Computed values

compound	space group	method	remark	result	experiment
RbAg4Br5	I-4	r2SCAN	-	E$_{f}$ -0.72 eV atom⁻¹	-
IrSeI	C2/m	r2SCAN+rVV10	-	E$_{f}$ -0.23 eV atom⁻¹	-
SrCO3	Ama2	PBE	-	E$_{f}$ -2.23 eV atom⁻¹	SrCO3 (Pnma): formation enthalpy -1220.1 kJ/mol (298 K)
CrI$_{2}$	P312	r2SCAN+rVV10	-	ρ$_{calc}$ 5.32 g cm⁻³; E$_{compound}$ − E$_{competing}$ phases 62 meV per atom; cohesive energy (E$_{coh}$) 2.75 eV atom⁻¹; DOS at the Fermi level 0.67 per eV per atom	CrI2 (phase not stated): density 5.1 g/cm³ (298 K), cohesive energy 2.65 eV per atom (heats of formation)
ZrMnP	Pnma	PBE	-	ρ$_{calc}$ 6.70 g cm⁻³; E$_{compound}$ − E$_{competing}$ phases -80 meV per atom; cohesive energy (E$_{coh}$) 5.58 eV atom⁻¹; DOS at the Fermi level 0.35 per eV per atom	-
Tl$_{4}$PtCs$_{4}$	P$\bar{4}$3m	PBE	-	E$_{f}$ -0.04 eV atom⁻¹	-
SnP$_{4}$F$_{2}$	Pm	r2SCAN	-	calculated minimum direct band gap 0.80 eV	-
Mn$_{4}$Be$_{3}$As$_{2}$Te$_{4}$	P$\bar{4}$m2	r2SCAN+rVV10	-	calculated minimum direct band gap 0.60 eV	-
NaSb	P2$_{1}$/c	HSE06	-	calculated energy band gap 0.90 eV	band gap 0.8 eV (monoclinic, approximate)
Cs$_{3}$VO$_{8}$C	Cm	r2SCAN+rVV10	-	ρ$_{calc}$ 4.11 g cm⁻³; E$_{compound}$ − E$_{competing}$ phases 45 meV per atom; cohesive energy (E$_{coh}$) 4.76 eV atom⁻¹	-
FeCo2P6	P21/c	r2SCAN	-	net magnetization 0.00 μB per atom	-
AgNiF6	P-1	r2SCAN+U	-	ρ$_{calc}$ 4.85 g cm⁻³; E$_{compound}$ − E$_{competing}$ phases 24 meV per atom	-
H$_{5}$IO$_{3}$	C2	r2SCAN+D4	-	atomic volume 13.5 Å³ per atom	-
CaSnN2	R-3m	r2SCANh	-	E$_{f}$ -0.58 eV atom⁻¹	-
La2Rh3Ge5	Ibam	r2SCAN	-	calculated energy band gap 0.00 eV	band gap 0 eV (a metal, no gap)
Mn$_{3}$ZnMg$_{2}$O$_{8}$	C2/m	r2SCAN	-	E$_{f}$ -2.25 eV atom⁻¹	-
Li2Ir6B	Fm-3m	r2SCAN	-	ρ$_{calc}$ 16.28 g cm⁻³; E$_{compound}$ − E$_{competing}$ phases 194 meV per atom; cohesive energy (E$_{coh}$) 5.87 eV atom⁻¹; DOS at the Fermi level 0.65 per eV per atom	-
TlHg$_{3}$Ba	I$\bar{4}$m2	r2SCAN	-	ρ$_{calc}$ 10.43 g cm⁻³; cohesive energy (E$_{coh}$) 1.49 eV atom⁻¹; DOS at the Fermi level 0.50 per eV per atom	-
CrMgSiO$_{4}$	Imma	r2SCAN+U	-	E$_{f}$ -2.69 eV atom⁻¹	-
CoFe$_{2}$Ta	F$\bar{4}$3m	r2SCAN	-	ρ$_{calc}$ 11.28 g cm⁻³; E$_{compound}$ − E$_{competing}$ phases 67 meV per atom; cohesive energy (E$_{coh}$) 5.59 eV atom⁻¹; DOS at the Fermi level 0.45 per eV per atom	-
beta-SbO2	C2/c	diffusion Monte Carlo on cohesion (with LDA's fixed nodes, against r2SCAN+rVV10)	-	ΔE$_{coh}$ (DMC − DFT) -0.12 eV atom⁻¹	-
Co$_{12}$Lu$_{2}$P$_{7}$	P$\bar{6}$	r2SCAN	the magnetic order is undecided	highest magnetic moment on any atom 1.23 μ_B; μ$_{0M}$ 0.30 T; abs((N_↑ − N_↓)/(N_↑ + N_↓)) at E$_{F}$ 26 %	saturation moment per atom 0.19 μB
Os$_{7}$Lu$_{3}$B$_{2}$	R$\bar{3}$m	PBE	-	ρ$_{calc}$ 16.74 g cm⁻³; E$_{compound}$ − E$_{competing}$ phases 101 meV per atom; cohesive energy (E$_{coh}$) 7.27 eV atom⁻¹; DOS at the Fermi level 0.82 per eV per atom	-
LaCaIO$_{6}$	P$\bar{3}$1c	PBE	-	atomic volume 15.1 Å³ per atom	-